Calculated properties

DFT (LDA) run on CNH6F (R3m), +1.5% biaxial strain in the (0001) plane finished: mean atomic volume = 7.6 Å³/atom
PET-OMat-S (machine-learned potential) run on KTaAs2 (I-42d) finished: mean atomic volume = 34.8 Å³/atom
PET-OMAD-S (machine-learned potential) run on InB4P3As2 (Imm2) finished: mean atomic volume = 14.5 Å³/atom
SevenNet-0 (machine-learned potential) run on Sc2GaAl (Pmma) (remark: doubtful: it relaxed to a cell whose proportions differ from the given one's by over 8%) finished: mean atomic volume = 19.2 Å³/atom
DFT-HSE06 run on ZnSnPAs (I2_12_12_1) finished: mean atomic volume = 24.1 Å³/atom
PET-OMat-S (machine-learned potential) run on LiTiPtTl (F-43m) finished: mean atomic volume = 16.6 Å³/atom
DFT-r2SCAN run on La2Ru2SiGe (Imma) finished: mean atomic volume = 21.9 Å³/atom
r2SCAN+SOC run on BaAuPb3 (I4mm) finished: mean atomic volume = 31.7 Å³/atom
rSCAN run on NbZrCN (R3m) finished: mean atomic volume = 11.7 Å³/atom
AM05 run on YScCu (I4mm) finished: mean atomic volume = 21.6 Å³/atom
DFT-r2SCAN run on ZrAu5Sb (P4/mmm) finished: mean atomic volume = 20.5 Å³/atom
MS2 run on NaScTe2 (P-3m1) finished: mean atomic volume = 28.9 Å³/atom
BEEF-vdW run on Zr2TaSe4Te2 (C2/m) finished: mean atomic volume = 28.3 Å³/atom
PET-OMat-S (machine-learned potential) run on Ir2NiAu2 (R-3m) finished: mean atomic volume = 15.2 Å³/atom
PET-MAD-S 1.6 (machine-learned potential) run on ZrAl3-type Pd3In (I4/mmm), +2% biaxial strain in the (100) plane finished: mean atomic volume = 16.2 Å³/atom
SG4 run on wurtz-stannite AgCd2GaSe4 (Pmn21) finished: mean atomic volume = 26.3 Å³/atom
DFT-r2SCAN run on B3P2Sb (P3m1), -1.5% biaxial strain in the (0001) plane finished: mean atomic volume = 13.4 Å³/atom
DFT-r2SCAN run on Ga4AlAs3Sb2 (R3m), -1.2% biaxial strain in the (10-10) plane finished: mean atomic volume = 24.7 Å³/atom
AM05 run on Ba2Sr2Cu (P4/mmm) finished: mean atomic volume = 44.4 Å³/atom
DFT-HSE06 run on ZrTiPbO2 (Cmcm) (remark: doubtful: the cell isn't fully relaxed) finished: mean atomic volume = 15.9 Å³/atom
DFT-PBEsol run on Ba2CN2BrI (Cm), at 6 GPa finished: mean atomic volume = 23.7 Å³/atom
SOGGA run on In4AsPSb2 (I-4) finished: mean atomic volume = 30.1 Å³/atom
PBEsol+D3(BJ) run on Sn2PbSi (P-6m2) finished: mean atomic volume = 30.8 Å³/atom
HISS run on Ca3Mg (Pm-3m) finished: mean atomic volume = 38.3 Å³/atom
r2SCAN+rVV10 run on Mg3ZnSi2O8 (P-3m1) finished: mean atomic volume = 10.3 Å³/atom
DFT-PBEsol run on MgTiRuIr (F-43m) finished: mean atomic volume = 14.3 Å³/atom
PBEsol+D3(BJ) run on YOCl (R-3m) finished: mean atomic volume = 18.3 Å³/atom [measured: YOCl (P4/nmm): volume = 16.75 Å³/atom (diffraction)]
DFT-PBEsol run on Sc2HfN (Immm), -2.4% biaxial strain in the (001) plane finished: mean atomic volume = 17.0 Å³/atom
MACE-MPA-0 (machine-learned potential) run on TaRh2Al (I4/mmm) finished: mean atomic volume = 14.8 Å³/atom
DFT-PBEsol run on BaCdPt2Ga (I-4m2) (remark: doubtful: it relaxed to a cell whose proportions differ from the given one's by over 8%) finished: mean atomic volume = 21.9 Å³/atom
DFT-HSE06 run on MgHgBeS3 (Imm2) finished: mean atomic volume = 20.5 Å³/atom
DFT-r2SCAN run on GeZr3O8 (I-42m) finished: mean atomic volume = 11.0 Å³/atom [measured: volume = 10.91 Å³/atom (diffraction)]